DFT results

Task: estimate the mBEEF result for LiMgRhH₆ (F4̄3m, cubic).
Answer: effective mass of electrons 0.52 m_0

Q: What does DFT-PBEsol give for LuZnAl (Imma, orthorhombic)?
A: The lowest zone-center optical phonon frequency (negative if imaginary) is 101.9 cm-1, the e-ph coupling constant is 0.389 and the electron MFP at 300 K is 6.257 nm.

Task: estimate the DFT-PBEsol result for Sr₂AuAl (R3m, rhombohedral).
Answer: ΔEf -0.5 eV per atom

Task: estimate the DFT (LDA) result for V2Pb (I4/mmm) (on the lattice of Ta2Pb).
Answer: mean density of states in a window of roughly ±0.2 eV centred on EF 0.842 states/eV per atom and mean carrier speed at the Fermi energy 2.753 10⁵ m/s

Task: estimate the DFT (r2SCAN) result for Ba₃Mn₂O₅ (Immm, orthorhombic) (remark: not the ground state).
Answer: ΔEf -2.5 eV per atom

Task: estimate the hybrid DFT (HSE06) result for Mn₂RuC₆P₆ (P3̄1m, trigonal) (remark: not the ground state).
Answer: Voigt–Reuss–Hill shear modulus 6.40 GPa, aggregate Young's modulus Y (VRH) 17.49 GPa, stiffness matrix element C11 40.63 GPa, stiffness matrix element C12 22.53 GPa, stiffness matrix element C13 15.21 GPa and stiffness matrix element C33 23.32 GPa

Task: estimate the SOGGA result for MoWO₄ (P4/mmm, tetragonal) (remark: doubtful: a missing or small moment may come from starting with too little spin, or none).
Answer: magnetic moment 0.3 μB per atom

Task: estimate the DFT (r2SCAN) result for TaNiSi (F4̄3m, cubic).
Answer: average volume per atom 15 Å^3/atom

Task: estimate the optB88-vdW result for ZrPt₂Se₄Te₂ (P3̄m1, trigonal).
Answer: mean density of states in a window of roughly ±0.2 eV centred on EF 0.302 states/eV per atom

Q: What does PBEsol+SOC give for Li₃Ru (P6₃/mmc, hexagonal)?
A: The magnetic moment is 0.2 μB per atom.

Task: estimate the DFT-PBEsol result for AgZnGaTe3 (P1).
Answer: average volume per atom 29 Å^3/atom

Task: estimate the BEEF-vdW result for delta′-NbN (P63/mmc).
Answer: average volume per atom 11 Å^3/atom
As measured, NbN (P63/mmc) has a volume of 10.55 Å³/atom (diffraction).